Computed values

| crystal | symmetry | case | experimental value | method | remark | result |
|---|---|---|---|---|---|---|
| LaZn4Pd | F-43m | - | - | PET-MAD-S 1.6 (machine-learned potential) | - | lowest optical phonon at the zone centre (negative if imaginary) 42.50 cm⁻¹ |
| W2Ir3Zn | P4/mmm | - | - | MVS | - | calculated band gap 0.00 eV |
| ZrNbZn6 | P4/mmm, no. 123 | - | - | r2SCAN meta-GGA | - | phonon-limited resistivity at 300 K 28.4 μΩ cm |
| In3Ga2P3As2 | R3m, no. 160 | - | - | MACE-MPA-0 (machine-learned potential) | - | formation energy -0.26 eV per atom |
| CdHfN2 | R-3m, no. 166 | ε_biax = +0.8% in the (0001) plane | - | r2SCAN meta-GGA | without LO-TO splitting | highest zone-center phonon 605 cm⁻¹ |
| CrMn2Si | Fm-3m, no. 225 | - | - | r2SCAN meta-GGA | - | density 7.390 g/cm³; mean distance to the nearest neighbour 2.402 Å; lattice constant a 5.548 Å; mean distance from the Cr site to its 8 nearest neighbours 2.402 Å |
| CsYCdI6 | P312, no. 149 | - | - | DFT (PBEsol) | - | elastic constant C33 9.80 GPa; elastic constant C44 3.88 GPa; Poisson's ratio (Hill average) 0.350; longitudinal speed of sound in a polycrystal 1.877 km/s; transverse speed of sound in a polycrystal 0.902 km/s; elastic Debye temperature 82.73 K |
| Cu4SiP | R-3m, no. 166 | - | - | DFT-LDA | - | density of states within about 0.2 eV of the Fermi level 0.378 states/eV per atom |
| Ta3Ni | P4/mmm | - | - | HSE06 hybrid DFT | - | density of states within about 0.2 eV of the Fermi level 0.706 states/eV per atom; mean Fermi velocity 4.861 10⁵ m/s; shear modulus (Hill average) 54.96 GPa; Young's modulus (Hill average) 151.7 GPa; elastic constant C11 277.2 GPa; elastic constant C12 225.3 GPa |
| SiP | R-3m | +1% biaxial strain in the (0001) plane | unstrained SiP (Cmc21): volume 20.64 Å³/atom (293 K, diffraction) | BLYP+D3 | - | volume 22.3 Å³ per atom |
| zinc-blende SiGe | - | uniaxial ε_[001] = +3.6%, ε_⊥ = 0 | - | Tersoff (force field) | - | energy relative to the unstrained cell 11.82 meV/atom; uniaxial stress, positive in tension 4.852 GPa |
| Li3ScAs2 | P-3m1 | on the lattice of Li3YAs2 | - | r2SCAN meta-GGA | - | mean distance to the nearest neighbour 2.615 Å; mean distance from the Sc site to its 6 nearest neighbours 2.912 Å |
| CaAuLi | Imm2, no. 44 | under 1.5 GPa pressure | CaAuLi (Pnma) at ambient pressure: band gap 0 eV (metallic, no gap) | HSE06 hybrid DFT | - | calculated band gap 0.00 eV |
| Mg7ZnO8 | R-3m, no. 166 | - | - | r2SCAN meta-GGA | - | volume 9.3 Å³ per atom |
| Mg2Zn2Se3Te | Cm, no. 8 | - | - | DFT-LDA | - | hole mass (harmonic mean over directions) 0.250 m_e |
| K2TiNbO6 | Fm-3m, no. 225 | - | - | r2SCAN meta-GGA | - | density of states within about 0.2 eV of the Fermi level 0.467 states/eV per atom |
| WRuCoNi | Pmmm, no. 47 | - | - | r2SCAN meta-GGA | - | lattice constant a 3.636 Å; lattice constant b 3.681 Å; lattice constant c 3.733 Å; density 13.38 g/cm³; mean distance to the nearest neighbour 2.587 Å |
| Nb3Se2 | R-3m, no. 166 | - | - | DFT (PBEsol) | - | density of states within about 0.2 eV of the Fermi level 0.844 states/eV per atom |
| Hf3Nb5Ru4 | I4/mmm | -2% uniaxial strain along [001] | - | r2SCAN meta-GGA | - | density of states within about 0.4 eV of the Fermi level 0.725 states/eV per atom; energy relative to the unstrained cell 2.876 meV/atom; uniaxial stress, positive in tension -2.749 GPa |
| Cu2MoBr6 | R-3, no. 148 | - | - | r2SCAN meta-GGA | doubtful: the run may have ended in a false, metastable or unconverged electronic or spin state | magnetic moment 0.42 μB per atom |
| AlTe | R-3m | started as R-3m | - | rev-vdW-DF2 | - | energy relative to the R3m structure 2.14 meV/atom |
| AgLaPt | P4/nmm | on the lattice of MgLaPt | - | r2SCAN meta-GGA | - | resistivity from phonons at 300 K (in the basal plane) 17.63 μΩ cm; resistivity from phonons at 300 K (along c) 22.09 μΩ cm; electron-phonon coupling constant λ 0.299; electrons' mean free path at 300 K 9.848 nm |
| KNaAsH | P3m1, no. 156 | - | - | r2SCAN meta-GGA | - | volume 24.7 Å³ per atom |
| In4S3 | R-3m | - | - | PET-MAD-S 1.6 (machine-learned potential) | - | shear modulus (Hill average) 19.00 GPa; Young's modulus (Hill average) 49.34 GPa; elastic constant C11 74.45 GPa; elastic constant C12 27.58 GPa; elastic constant C13 31.07 GPa; elastic constant C33 46.88 GPa |